| compound | symmetry | case | method | remark | result | lab value |
|---|---|---|---|---|---|---|
| wurtzite InN | - | sulfur incorporated on the nitrogen sublattice, 1 out of 18 | PBEsol | - | energy of substitution -0.35 eV | - |
| monoclinic ordered Sn0.25Ge0.5Si0.25O2 | P2 | neutral silicon antisite on the germanium site (site 1 of 2), 24-atom cell, μ_i = μ_i(pure element) | PBEsol | - | formation enthalpy -2.81 eV | - |
| monoclinic ordered Sn0.5Ge0.5O2 | P21/c | (010) slab, 4.6 Å thick layer | PW91 | - | ionization potential 8.24 eV | - |
| tetragonal lanthanum rhodium germanide (LaRhGe3) | I4mm | (100) slab, 4.5 Å thick layer | PET-OMAD-S (machine-learned potential) | - | surface energy γ 0.99 J m-2 | - |
| monoclinic calcium lead fluoride (CaPbF4) | P21/m | - | PBEsol+D3 | - | electron effective mass m* 0.86 m_e | - |
| orthorhombic BiSeCl | Pnma | (001) slab, 7.8 Å thick layer | PBE | doubtful: this method may have relaxed the cell to another structure than the given one | mean nearest-neighbor separation 2.806 Å; geometric slab thickness excluding atomic radii 7.276 Å; minimum interatomic distance 2.698 Å | - |
| orthorhombic TaNb2CN2 | Amm2 | - | revTPSS | - | density of states N(E) averaged over approximately E_F ± 0.4 eV 0.443 states/eV per atom | - |
| trigonal InBPSb | P3m1 | - | PET-OMat-S+D3(BJ) (machine-learned potential) | - | polycrystalline shear modulus in the Voigt-Reuss-Hill approximation 41.39 GPa; E_VRH 104.0 GPa; elastic stiffness c11 126.5 GPa; elastic stiffness c12 39.24 GPa; elastic stiffness c13 33.12 GPa; elastic stiffness c33 185.3 GPa | - |
| monoclinic CoC2N2S2 | C2/m | ultrathin sheet, thickness 1 layer | PBE | - | vacuum work function 4.71 eV | - |
| monoclinic Al4Ga2As3Sb3 | Pm | - | PBE+D3(BJ) | - | calculated bandgap 0.44 eV | - |
| β-Y2Si2O7 | - | - | MACE-MPA-0+D3(BJ) (machine-learned potential) | - | average volume per atom 13.2 A^3/atom | volume 12.91 Å³/atom (100 K, diffraction) |
| ZrGeO4 | I-4m2 | Sc substituting for Zr, 1 in 5 | LDA | - | cell parameter a 3.782 Å; c lattice constant 10.15 Å; average distance from the dopant site to its 6 nearest neighbors 2.074 Å; change in average atomic volume -0.733 % | - |